DFT (r2SCAN) gives NpNiB4 (Pbam) (remark: the magnetic order is undecided) a net spin moment of 0.58 Bohr magnetons per atom.
When K2S2O7 (C2/c) is measured, the volume is 14.95 Å³/atom (diffraction). DFT (r2SCAN) predicts that potassium pyrosulfate (C2) has an atomic volume of 16.5 A^3/atom.
r2SCAN+U gives Ba3Ni2FeO8 (P21/m) a D_calc of 6.12 g/cm³, a formation energy ΔEcp relative to the most competing phases of 79 meV atom⁻¹ and an electronic DOS g(EF) of 0.05 per eV per atom.
DFT (PBE) gives Ce2OsIr3Si4 (P-4m2) a theoretical band gap of 0.00 eV.
r2SCAN+rVV10 gives Cu2IBr (P4/nmm) a heat of formation of -0.23 eV atom⁻¹.
DFT (r2SCAN) gives ScCrFeSi2 (I-4m2) a D_calc of 4.71 g/cm³, a formation energy ΔEcp relative to the most competing phases of 31 meV atom⁻¹, a cohesion energy of 4.79 eV atom⁻¹ and an electronic DOS g(EF) of 0.37 per eV per atom.
r2SCAN+U gives Li3CrF6 (P-4n2) a D_calc of 3.16 g/cm³.
hybrid DFT (HSE06) gives HgBe4Te5 (I-4) a heat of formation of -0.43 eV atom⁻¹.